Calculated properties

## lonsdaleite elemental silicon, -3.6% biaxial strain in (11-20), no Poisson relaxation
DFT-PBEsol results
calculated energy gap: 0.00 eV
experiment: unstrained Si (4-layer polytype, P63/mmc): band gap = 1.2 eV (optical transmission)

## Mn2CoAl (space group F-43m), +1.5% (110) biaxial strain
N12 results
remark: doubtful
calculated energy gap: 0.00 eV

## BaAu2HfS4 (space group I222), fixed BaAu2HfSe4 cell
hybrid DFT (HSE06) results
calculated energy gap: 2.43 eV

## CuAl3P2S2 (space group P-4m2), fixed CuAl3P2Se2 cell
DFT (r2SCAN) results
calculated energy gap: 1.53 eV

## Ba2GaAgO4 (space group P4/mmm), fixed Ba2ScAgO4 cell
hybrid DFT (HSE06) results
calculated energy gap: 2.24 eV

## Ti3GeO (space group Pm-3m)
MS-B86bl results
calculated energy gap: 0.00 eV

## ZnCoSe2 (space group P-4m2)
optB88-vdW results
remark: not the ground state
calculated energy gap: 0.00 eV

## BaSrSi4 (space group P6/mmm)
WC results
calculated energy gap: 0.00 eV

## BaAgAl6 (space group P4/mmm), fixed BaAgZn6 cell
MS2 results
calculated energy gap: 0.00 eV

## InGa6N4As3 (space group R3m), +1% biaxial strain in the (0001) plane
hybrid DFT (HSE06) results
calculated energy gap: 0.00 eV

## W2V2STe7 (space group P3m1), +1% biaxial strain in the (0001) plane
hybrid DFT (HSE06) results
calculated energy gap: 0.00 eV

## C2Cl4N3P (space group Cmcm)
HSE06+D3 results
calculated energy gap: 4.95 eV

## Pt3C (space group P6322)
DFT (LDA) results
calculated energy gap: 0.00 eV

## C2H4N2Se2 (space group P21/c), pressure: 0.5 GPa
r2SCAN+D4 results
calculated energy gap: 1.94 eV

## In6AsN5 (space group P31m)
DFT (LDA) results
calculated energy gap: 0.00 eV

## tetragonal lanthanum orthovanadate
hybrid DFT (HSE06) results
calculated energy gap: 4.55 eV
experiment: LaVO4 (P21/c): optical gap = 3.4 eV (roughly, from a Tauc plot that assumes an indirect gap, at room temperature, by diffuse reflectance, on a polycrystal)